* Lu-substituted polar orthorhombic HfO$_2$ with Lu on 6.25% of cation sites and 1.56% of the O sites vacant to compensate it, stress-free, one quasi-random Hf30Lu2O63 cell: DFT (LDA) (remark: not checked against measurements) a lattice parameter 5.188 angstrom, lattice constant b 4.987 angstrom, c-axis length 5.021 angstrom
* Al$_{0.83}$Sc$_{0.17}$N in the flat-layer P6_3/mmc-type hexagonal structure (planarity imposed), 8.33% of cation sites occupied by Lu, stress-free, one quasi-random Al36Sc8Lu4N48 cell: DFT (LDA) (remark: not checked against measurements) a lattice parameter 3.389 angstrom, c-axis length 4.240 angstrom
* polar orthorhombic (Pca21) ZrO2 with Al on 6.25% of the cation sites, Si on 3.12% of the cation sites and compensating vacancies on 1.56% of the O sites, stress-free, one quasi-random Zr29Al2SiO63 cell: DFT-r2SCAN (remark: not checked against measurements; the polar phase is strongly distorted) a lattice parameter 5.282 angstrom, lattice constant b 5.024 angstrom, c-axis length 5.070 angstrom
* Ga-substituted polar orthorhombic ZrO$_2$ with Ga on 12.5% of cation sites and 3.12% of the O sites vacant to compensate it, stress-free, one quasi-random Zr28Ga4O62 cell: r2SCAN+rVV10 (remark: not checked against measurements; the polar phase is strongly distorted) a lattice parameter 5.262 angstrom, lattice constant b 5.043 angstrom, c-axis length 5.077 angstrom
* polar orthorhombic (Pca21) ZrO2 with Sc on 12.5% of the cation sites and Nb on 12.5% of the cation sites, stress-free, one quasi-random Zr24Sc4Nb4O64 cell: DFT-PBEsol (remark: not checked against measurements) a lattice parameter 5.236 angstrom, lattice constant b 5.017 angstrom, c-axis length 5.046 angstrom
* Ca-substituted polar orthorhombic HfO$_2$ with Ca on 6.25% of cation sites and 3.12% of the O sites vacant to compensate it, (001) film at -2% biaxial strain, one quasi-random Hf30Ca2O62 cell: DFT-r2SCAN (remark: not checked against measurements) a lattice parameter 5.152 angstrom, lattice constant b 4.933 angstrom, c-axis length 5.167 angstrom
* CrB-type CaSi: DFT-r2SCAN unit-cell parameter a 4.5438 angstrom, lattice parameter b 10.6964 angstrom, unit cell dimension c 3.9006 angstrom [measured: a = 4.59, b = 10.795, c = 3.91 Å (diffraction, on the paper's own axes)]
* Ca and Ta co-doped wurtzite GaN (25% and 12.5% of cation sites, respectively), stress-free, one quasi-random Ga30Ca12Ta6N48 cell: DFT-PBEsol (remark: not checked against measurements) a lattice parameter 3.357 angstrom, c-axis length 5.401 angstrom
* NiAs-type BiRh: DFT-r2SCAN (remark: the lattice has imaginary phonons at 295 K in one or more functionals) unit-cell parameter a 4.130 angstrom, unit cell dimension c 5.692 angstrom [measured: a = 4.075, c = 5.669 Å (NiAs type)]
* layered hexagonal (held flat) Al0.75Sc0.25N with B on 8.33% of the cation sites, clamped to the wurtzite phase's (0001) plane at -2% biaxial strain, one quasi-random Al32Sc12B4N48 cell: DFT-r2SCAN (remark: not checked against measurements) a lattice parameter 3.146 angstrom, c-axis length 4.721 angstrom
* wurtzite Al$_{0.75}$Sc$_{0.25}$N with Si on 2.08% of the cation sites and C on 2.08% of the anion sites, stress-free, one quasi-random Al35Sc12SiCN47 cell: DFT-HSE06 (remark: not checked against measurements) a lattice parameter 3.222 angstrom, c-axis length 4.992 angstrom
* ZnO (wurtzite), Mg content 50% of cation sites, (0001) film at -1% biaxial strain, one quasi-random Zn24Mg24O48 cell: DFT-r2SCAN (remark: not checked against measurements) a lattice parameter 3.222 angstrom, c-axis length 5.206 angstrom
* wurtzite ZnO with Ca on 33.3% of the cation sites, stress-free, one quasi-random Zn32Ca16O48 cell: DFT-HSE06 (remark: not checked against measurements) a lattice parameter 3.435 angstrom, c-axis length 5.271 angstrom
* wurtzite GaN with Mg on 37.5% of the cation sites and W on 12.5% of the cation sites, stress-free, one quasi-random Ga24Mg18W6N48 cell: r2SCAN+rVV10 (remark: not checked against measurements) a lattice parameter 3.297 angstrom, c-axis length 5.190 angstrom
* polar orthorhombic (Pca21) HfO2 with Ce on 6.25% of the cation sites, (001) film at -1% biaxial strain, one quasi-random Hf30Ce2O64 cell: r2SCAN+rVV10 (remark: not checked against measurements) a lattice parameter 5.199 angstrom, lattice constant b 4.996 angstrom, c-axis length 5.107 angstrom
* Y-substituted polar orthorhombic HfO$_2$ with Y on 6.25% of cation sites and 1.56% of the O sites vacant to compensate it, (111) film at 0% biaxial strain, one quasi-random Hf30Y2O63 cell: DFT (LDA) (remark: not checked against measurements) a lattice parameter 5.189 angstrom, lattice constant b 4.994 angstrom, c-axis length 5.033 angstrom
* Al$_{0.67}$Sc$_{0.33}$N (wurtzite), Ga content 8.33% of cation sites, (0001) film at -1% biaxial strain, one quasi-random Al28Sc16Ga4N48 cell: DFT-PBEsol (remark: not checked against measurements) a lattice parameter 3.238 angstrom, c-axis length 5.072 angstrom
* In and Gd co-doped wurtzite AlN (12.5% and 12.5% of cation sites, respectively), stress-free, one quasi-random Al36In6Gd6N48 cell: r2SCAN+rVV10 (remark: not checked against measurements) a lattice parameter 3.246 angstrom, c-axis length 5.165 angstrom
* CrB-type ScSi (space group Cmcm, no. 63): DFT-PBEsol unit-cell parameter a 3.9473 angstrom, lattice parameter b 9.8217 angstrom, unit cell dimension c 3.6393 angstrom [measured: a = 3.988, b = 9.882, c = 3.659 Å (powder, experimental cell quoted from ICSD 42946, on the paper's own axes)]
* La,Ce-codoped polar orthorhombic (Pca2_1) HfO$_2$ with La on 6.25% and Ce on 3.12% of the cation sites and compensating vacancies on 1.56% of the O sites, stress-free, one quasi-random Hf29La2CeO63 cell: DFT (LDA) (remark: not checked against measurements) a lattice parameter 5.214 angstrom, lattice constant b 5.015 angstrom, c-axis length 5.066 angstrom
* anatase TiO2, (100) film at -1% biaxial strain, space group Imma, the ideal anatase cell's axes: r2SCAN+rVV10 (remark: not checked against measurements) unit cell parameter a 3.806 angstrom, lattice parameter b 3.737 angstrom, cell length c 9.433 angstrom, V$_f$.u. 33.54 Å3
* MnP-type IrSi (space group Pnma, no. 62): RPBE (remark: the lattice has imaginary phonons at 295 K in one or more functionals) unit-cell parameter a 5.5934 angstrom, lattice parameter b 3.2984 angstrom, unit cell dimension c 6.3282 angstrom [measured: a = 5.558, b = 3.211, c = 6.273 Å (diffraction, on the paper's own axes)]
* polar orthorhombic (Pca21) ZrO2, (011) film at +1% biaxial strain: DFT-PBEsol (remark: not checked against measurements) a lattice parameter 5.309 angstrom, lattice constant b 5.051 angstrom, c-axis length 5.078 angstrom
* GaN in the flat-layer P6_3/mmc-type hexagonal structure (planarity imposed), 12.5% of cation sites occupied by Sc, stress-free, one quasi-random Ga42Sc6N48 cell: r2SCAN+rVV10 a lattice parameter 3.358 angstrom, c-axis length 4.629 angstrom
* Cr3Si-type AlMo$_3$: RPBE unit-cell parameter a 4.9913 angstrom [measured: a = 4.95 Å (A15)]
* anatase TiO2 with 2 Al for Ti and 1 O vacancy in 8 formula units, lowest arrangement found, (001) film at 0% biaxial strain, space group P-1, the ideal anatase cell's axes a ≤ b: DFT-PBEsol (remark: not checked against measurements; the anatase cell is partly reconstructed) unit cell parameter a 3.428 angstrom, lattice parameter b 3.646 angstrom, cell length c 10.265 angstrom, V$_f$.u. 31.32 Å3, maximum deviation of the cell angles from 90° 12.0 degrees
* Mg-substituted polar orthorhombic ZrO$_2$ with Mg on 3.12% of cation sites and 1.56% of the O sites vacant to compensate it, (111) film at +3% biaxial strain, one quasi-random Zr31MgO63 cell: r2SCAN+rVV10 (remark: not checked against measurements; the polar phase is strongly distorted) a lattice parameter 5.326 angstrom, lattice constant b 5.125 angstrom, c-axis length 5.131 angstrom
* W-doped polar orthorhombic (Pca2_1) Hf$_{0.5}$Zr$_{0.5}$O$_2$ with W on 12.5% of the cation sites and compensating vacancies on 6.25% of the cation sites, stress-free, one quasi-random Zr14Hf12W4O64 cell: DFT-PBEsol (remark: not checked against measurements; the polar phase is strongly distorted) a lattice parameter 5.402 angstrom, lattice constant b 4.982 angstrom, c-axis length 5.090 angstrom
* Ruddlesden-Popper-type Sr$_3$Zr$_2$O$_7$, (001) film at -2% biaxial strain, space group Cmc21, the ideal Ruddlesden-Popper cell's axes a ≤ b: DFT (LDA) (remark: not checked against measurements) unit cell parameter a 3.986 angstrom, lattice parameter b 3.986 angstrom, cell length c 21.028 angstrom, V$_f$.u. 167.08 Å3, mean octahedron–anion–octahedron bond angle 154.0 degrees
* polar orthorhombic (Pca21) Hf0.5Zr0.5O2 with Gd on 12.5% of the cation sites, Ti on 6.25% of the cation sites and compensating vacancies on 3.12% of the O sites, stress-free, one quasi-random Hf13Zr13Gd4Ti2O62 cell: DFT (LDA) (remark: not checked against measurements; the polar phase is strongly distorted) a lattice parameter 5.165 angstrom, lattice constant b 5.053 angstrom, c-axis length 5.055 angstrom
* wurtzite GaN with Mg on 33.3% of the cation sites and Ta on 16.7% of the cation sites, stress-free, one quasi-random Ga24Mg16Ta8N48 cell: DFT-r2SCAN (remark: not checked against measurements) a lattice parameter 3.306 angstrom, c-axis length 5.210 angstrom
* NiPdSi (space group P-62m): DFT-r2SCAN unit-cell parameter a 6.075 angstrom, unit cell dimension c 3.501 angstrom